Calculated properties

tetragonal Cu2ZnI4 (copper zinc iodide) [#111], neutral copper self-interstitial (Cu_i), periodic cell with 28 atoms
functional: DFT (r2SCAN)
greatest distance moved by any host atom: 0.351 Å

orthorhombic CsRbAuP (cesium rubidium gold phosphide) [#40], (010) surface plane, 11.4 Å thick film
functional: DFT (PBEsol)
vacuum work function: 2.08 eV

monoclinic CoNi4Si10 (cobalt nickel silicide) [#12], neutral cobalt-on-silicon antisite defect (Co_Si) (site 1 of 5), periodic cell with 45 atoms
functional: hybrid DFT (HSE06)
DOS near E_F (about ±0.4 eV): 0.182 states/eV per atom

rhombohedral NbZr4C2N3 [#160], tin substituting for zirconium (Sn_Zr) (site 2 of 4), dopant: Sn, 6.25%
functional: DFT (r2SCAN)
remark: doubtful: the cells may differ in a second way, such as a distortion that only some of them made, so their differences needn't come from the stated change
DOS near E_F (about ±0.4 eV): 0.251 states/eV per atom

orthorhombic zinc diphosphide [#33]
functional: mBJ
remark: doubtful
reciprocal of the direction-averaged inverse hole effective mass: 0.511 m_e
expt.: ZnP2 (P21/c): hole mass 4.27 m_e (along a, exciton reflectivity and transmission spectra)

monoclinic Zr3TiMoC5 (zirconium titanium molybdenum carbide) [#8]
functional: DFT (PBEsol)
DOS near E_F (about ±0.4 eV): 0.258 states/eV per atom

orthorhombic RbKPtTe2 (rubidium potassium platinum telluride) [#44]
functional: hybrid DFT (HSE06)
reciprocal of the direction-averaged inverse hole effective mass: 0.527 m_e
G_Hill: 10.12 GPa
VRH Young's modulus: 26.59 GPa
Poisson's ratio (Hill): 0.314
longitudinal acoustic velocity (polycrystalline average): 2.591 km s⁻¹
aggregate shear-wave velocity V_S: 1.350 km s⁻¹

trigonal AlIn2N2As [#156], neutral hydrogen interstitial (H_i), 24 atoms per supercell, pure elements as reference
functional: DFT (r2SCAN)
formation energy E_f: 0.69 eV

tetragonal intermetallic MoWFe4Pt6 [#139]
functional: DFT (r2SCAN)
DOS near E_F (about ±0.4 eV): 0.601 states/eV per atom
spin polarization ratio near the Fermi energy: -28.31 %
largest local magnetic moment (spin contribution): 3.258 μ_B
mixing energy relative to MoFe2Pt3 and WFe2Pt3 in the P4/mmm structure: -1.655 meV per atom

trigonal NiBiTe (nickel bismuth telluride) [#156], (11-20) surface plane, 12.0 Å thick film
functional: hybrid DFT (HSE06)
theoretical electronic band gap: 0.00 eV

triclinic V2Pd8As (vanadium palladium arsenide) [#2], gold substituting for palladium (Au_Pd) (next to 1 As), 1-in-24 replacement
functional: PET-OMat-S (machine-learned potential)
substitution energy: 0.44 eV

monoclinic Sr4BiBr5 (strontium bismuth bromide) [#12], (100) surface plane, 9.2 Å thick film
functional: MGGAC
theoretical minimum direct energy gap: 2.116 eV

monoclinic In6PSb5(100) [#5], 6.8 Å thick film
functional: DFT (r2SCAN)
γ_surf: 0.48 J m⁻²

monoclinic intermetallic VW3Rh8 [#12]
functional: hybrid DFT (HSE06)
remark: doubtful: it includes the strain energy of another functional's geometry
mixing energy relative to WRh2 and VRh2 in the I4/mmm structure: -0.433 meV per atom

Hf2Si [I4/mcm], Au substituting for Si, 1 in 8
functional: DFT-LDA
remark: doubtful: it includes the strain energy of another functional's geometry
substitution energy: 1.79 eV

triclinic K2Cd3SnP4 (potassium cadmium tin phosphide) [#1]
functional: N12-SX
theoretical occupied-unoccupied gap: 0.178 eV

orthorhombic H2MnOCl2 [#62], nitrogen substituting for oxygen (N_O), 1-in-8 replacement
functional: DFT-LDA
remark: doubtful: it includes the strain energy of another functional's geometry
substitution energy: 3.03 eV

orthorhombic intermetallic RhCu5Al6(010) [#65], 18.9 Å thick film
functional: r2SCAN+D3(BJ)-ATM+SOC
DOS near E_F (about ±0.2 eV): 0.223 states/eV per atom

NiCuAl3, (11-20) film, about 8 Å thick, with Co for the outermost Al
functional: hybrid DFT (HSE06)
theoretical electronic band gap: 0.00 eV

RuIrNi2Al4 [R-3m], neutral Al-on-Ir antisite, 32-atom cell
functional: DFT-LDA
DOS near E_F (about ±0.4 eV): 0.454 states/eV per atom

monoclinic intermetallic FePd3 [#12]
functional: DFT (r2SCAN)
DOS near E_F (about ±0.4 eV): 0.657 states/eV per atom
spin polarization ratio near the Fermi energy: -40.44 %
largest local magnetic moment (spin contribution): 3.570 μ_B
expt.: FePd3 (Cu3Au type, Pm-3m): ordered moment 3.1 μB (for Fe, atomically ordered, neutron diffraction)

AlGa3N3P [Pm]
functional: DFT (r2SCAN)
cell volume per atom: 13.2 Å^3/atom

tetragonal Y2HfP3 (yttrium hafnium phosphide) [#139], neutral hafnium vacancy (V_Hf), 30 atoms per supercell, pure elements as reference
functional: TPSS
remark: doubtful: it includes the strain energy of another functional's geometry
formation energy E_f: 3.64 eV

tetragonal intermetallic YZn2Ga2 [#139]
functional: optB88-vdW
remark: doubtful: it includes the strain energy of another functional's geometry
formation enthalpy: -0.40 eV per atom

tetragonal CdPb2S2Se [#139]
functional: DFT (PBEsol)
cell parameter a: 4.128 Å
c: 17.33 Å

hexagonal intermetallic La6IrSn2(10-10) [#189], 14.7 Å thick film
functional: DFT (PBEsol)
vacuum work function: 2.67 eV

rhombohedral intermetallic Mg5Bi(10-10) [#155], 6.4 Å thick film
functional: DFT (PBEsol)
γ_surf: 0.62 J m⁻²

monoclinic ZrSeTe [#12], two-dimensional structure, 2 monolayers
functional: r2SCAN+D3(BJ)
EA: 5.06 eV

Mo2MnV2Co [C2/m]
functional: PET-OMat-S (machine-learned potential)
G_Hill: 66.77 GPa
VRH Young's modulus: 181.8 GPa
frequency of the highest optical mode at Γ in the computed cell: 388.1 1/cm
mixing energy relative to Mo2Mn3Co and Mo2V3Co in the R-3m structure: -39.48 meV per atom
Poisson's ratio (Hill): 0.361
longitudinal acoustic velocity (polycrystalline average): 5.998 km s⁻¹

trigonal SrH2S2 [#164], two-dimensional structure, 2 monolayers
functional: rVV10
ionization potential (IP): 5.33 eV

rhombohedral intermetallic Sr2CaAl9 [#166], neutral aluminum vacancy (V_Al) (site 1 of 3), 48 atoms per supercell, pure elements as reference
functional: PET-OMAD-S (machine-learned potential)
formation energy E_f: 1.17 eV

monoclinic HfTi7N8 (hafnium titanium nitride) [#12]
functional: DFT (PBEsol)
DOS near E_F (about ±0.4 eV): 0.410 states/eV per atom